Computed values

## Al4InP4N (#44)
SOGGA11 results
theoretical smallest direct gap: 0.919 eV

## AgNi5Se (#123), same cell size and shape as Pd5AgSe
HSE06 results
theoretical band gap: 0.0 eV

## Mn3HgSe3Te (#156)
r2SCAN results
remark: not the ground state
theoretical band gap: 0.5 eV

## ReLi2Cl6 (#162), same cell size and shape as Li2ReBr6
rVV10 results
net magnetic moment: 0.3 μB per atom

## CuYSi (#129)
PBEsol results
volume: 18 Å³ per atom
lab value: CuYSi (P63/mmc): volume 18.49 Å³/atom (diffraction)

## SnBr2I2 (#15)
rev-vdW-DF2 results
mean electron effective mass: 0.65 electron masses

## Co4Pt4Ni (I4/mmm)
SevenNet-0 (machine-learned potential) results
remark: without LO-TO splitting
highest zone-center phonon frequency: 204 cm⁻¹

## Ag2LiCl3 (#63)
revTPSS results
volume: 20 Å³ per atom

## SnPt4S3Se7 (P3m1), -1.5% biaxial strain in the (0001) plane
r2SCAN+D3(BJ) results
theoretical band gap: 0.5 eV

## CuAg4Ba2Ge3 (#115)
PET-MAD-S 1.6 (machine-learned potential) results
volume: 23 Å³ per atom

## Ga2BN3 (#44), pressurized to 7.5 GPa
MACE-MPA-0 (machine-learned potential) results
remark: without LO-TO splitting
highest zone-center phonon frequency: 883 cm⁻¹

## In2Mg2O5 (#194)
SCAN results
mean electron effective mass: 0.27 electron masses

## CdPb2S3 (#139), +0.5% isotropic strain within the (110) plane
HSE06 results
lattice constant a: 4.176 Å
lattice constant c: 17.36 Å
density: 6.835 g/cm³
mean distance to the nearest neighbour: 2.668 Å
shortest distance from S to its first shell of neighbours: 2.587 Å
longest distance from S to its first shell of neighbours: 3.347 Å

## CdMgGe2As4 (#1)
PET-OMat-S (machine-learned potential) results
formation energy: -0.2 eV per atom

## Al5P2AsSb2 (#119)
PBEsol results
remark: doubtful
static dielectric constant: 12

## ZnHgMg2S4 (#8), same cell size and shape as Cd2HgZnS4
HSE06 results
theoretical band gap: 2.2 eV

## LaCa3Se4 (#65)
PBEsol results
density of states within about 0.2 eV of the Fermi level: 0.260 states/eV per atom

## IrCo5 (#123)
HLE17 results
density of states within about 0.2 eV of the Fermi level: 0.847 states/eV per atom
spin polarisation near the Fermi level: -64.52 %
largest spin moment on one atom: 1.859 μB

## Cd2SSe (#66)
HSE06 results
volume: 22 Å³ per atom

## Ga2In3BSb6 (#156)
PET-OMAD-S (machine-learned potential) results
volume: 30 Å³ per atom

## CuAsTe (#60), same cell size and shape as CuAsSe
HSE06 results
density of states within about 0.4 eV of the Fermi level: 0.159 states/eV per atom

## Zr2VS3Se3 (#146)
rev-vdW-DF2 results
formation energy: -1.3 eV per atom

## Ag3Ca3SbP2 (#174)
WC results
remark: doubtful: it includes the strain energy of another functional's geometry
formation energy: -0.8 eV per atom

## Cu2SrO3 (#59), +0.8% isotropic strain within the (010) plane
v2-sregTM results
density of states within about 0.4 eV of the Fermi level: 0.301 states/eV per atom

## Sc2GeO4 (#227)
BEEF-vdW results
volume: 14 Å³ per atom

## Al4YLaCa2Si4 (#12)
WC results
remark: doubtful: it includes the strain energy of another functional's geometry
formation energy: -0.5 eV per atom

## CdMgTe2 (#38), uniaxial strain ∥ [010]: +3%
HSE06 results
onset of strong absorption (10 per μm): 3.167 eV
reflectance at 589 nm: 20.41 %
refractive index at 589 nm: 2.648
extinction coefficient at 589 nm: 0.014
refractive index at 193 nm: 2.289
extinction coefficient at 193 nm: 2.238

## Cu3AsS4 (Pc)
r2SCAN+D4 results
remark: doubtful: it includes the strain energy of another functional's geometry
energy relative to the I-42m order: 62.40 meV/atom

## Al2CuPt2CoMo2 (#115)
N12 results
density of states within about 0.2 eV of the Fermi level: 1.096 states/eV per atom

## Hg2Mg3SeTe4 (#160), (0001)-plane biaxial strain: +2%, cell clamped out of plane
HSE06 results
theoretical band gap: 1.1 eV

## Y3PBi2 (#164)
WC results
density of states within about 0.2 eV of the Fermi level: 0.210 states/eV per atom

## NbO2 (#141)
HSE06 results
bulk modulus: 214 GPa
lab value: NbO2 (tetragonal, I41/a): bulk modulus 234.55 GPa (298 K, isothermal, Hill average from single-crystal constants, ultrasonic pulse)